Computed values

TiLi4S4 [I-42m] was studied in SevenNet-l3i5 (machine-learned potential) (remark: without LO-TO splitting), where its highest Γ-point phonon frequency equals 486 cm⁻¹.

Within PBEsol, RhLiRb2Br6 [P-3m1] is found to have an ε_s of 8.4.

NbSi2 [Cmcm] was studied in r2SCAN, where its N(E) within ~0.2 eV of E_F equals 0.378 states/eV per atom.

Measurements on unstrained TeO3 (VF3-type rhombohedral (phase I, beta-TeO3), R-3c) find a band gap of 3.25 eV (powder). beta-TeO3 (under uniaxial strain of -0.8% in the [0001] direction) was studied in DD-PBE0, where its calculated E_gap equals 3.26 eV.

YN2 [C2/c] was studied in r2SCAN, where its ΔE_f equals -0.98 eV per atom.

Within OFR2, Zr3N2 [R-3m] (under uniaxial strain of -1.2% in the [1-100] direction) is found to have a N(E) within ~0.2 eV of E_F of 0.455 states/eV per atom.

Within RPA@r2SCAN, CaLiP [P-6m2] is found to have a ΔE_f of -1.00 eV per atom.

In experiments on NbYO4 (C2/c), the volume is 12.36 Å³/atom (diffraction). Within PBEsol, NbYO4 [P2/c] is found to have an atomic volume of 12.0 A^3/atom.

Within PET-OMAD-S (machine-learned potential), ordered TaSi0.5Ge1.5 [Cm] is found to have a bulk modulus of 156 GPa.

In experiments on SnS2 (P-3m1), the band gap is 2.28 eV (single crystal, 300 K, indirect, XPS and IPES). Within DD-PBE0, SnS2 [P21] is found to have a calculated E_gap of 3.01 eV.

ReBa2AgO6 [Fm-3m] was studied in SCAN, where its conduction-band effective mass equals 3.82 m_0.

As measured, Mg2GeO4 (Fd-3m) at ambient pressure has a highest zone-centre phonon of 777 cm⁻¹ (powder, Raman). Mg2GeO4 [Imma] (external pressure of 4 GPa) was studied in r2SCAN (remark: without LO-TO splitting), where its highest Γ-point phonon frequency equals 820 cm⁻¹.

Al4NP2As [Pm] was studied in HSE06, where its calculated E_gap equals 0.49 eV.

Within r2SCAN, AlIn3P3Sb [Cm] is found to have a ΔE_f of -0.36 eV per atom.

In experiments on unstrained ZnS (zincblende, F-43m), the band gap is 3.66 eV (300 K, direct). Within r2SCAN, 15R-ZnS (biaxial ε_∥ = +3%, (0001) plane) (remark: doubtful: a label or description may not fit the structure that was computed) is found to have a calculated E_gap of 2.51 eV.

Within HSE06, GaW2C [R3m] (biaxial ε_∥ = +2.4%, (0001) plane) (remark: doubtful) is found to have a strain energy of 13.43 meV/atom.

Within WC, TaNiAl [P-6m2] (on the lattice of TaNiGa) is found to have a N(E) within ~0.2 eV of E_F of 0.833 states/eV per atom, an average band velocity magnitude at E_F of 2.325 10⁵ m/s and a largest on-site spin moment of 0.001 μB.

ordered Hf0.25Ti0.75Zn [I4/mmm] was studied in PBEsol+SOC, where its N(E) within ~0.2 eV of E_F equals 0.955 states/eV per atom.

LaAg4Si2 [I4/mmm] was studied in r2SCAN+D3(BJ)-ATM+SOC, where its ΔE_f equals 0.02 eV per atom.

Within PBEsol, AgYOS [R-3m] is found to have a bulk modulus of 109 GPa.

Cu5Sc [P6/mmm] was studied in HSE06, where its bulk modulus equals 110 GPa.

NbTi5 [P-62m] was studied in PET-OMAD-S (machine-learned potential) (remark: without LO-TO splitting), where its highest Γ-point phonon frequency equals 280 cm⁻¹.

Within r2SCAN, hcp Al [P63/mmc] (+1.2% [1-100]/[0001] shear strain) is found to have a mean nearest-neighbour distance of 2.820 angstrom, a minimum first-shell coordination distance d_min of Al of 2.820 angstrom and a maximum first-shell bond length around aluminum of 2.852 angstrom.

Within HSE06, Cs3Br2Cl [Cmcm] (remark: doubtful: it includes the strain energy of another functional's geometry) is found to have an energy relative to the composition-weighted average of CsCl and CsBr in their P63/mmc forms of 3.310 meV/atom.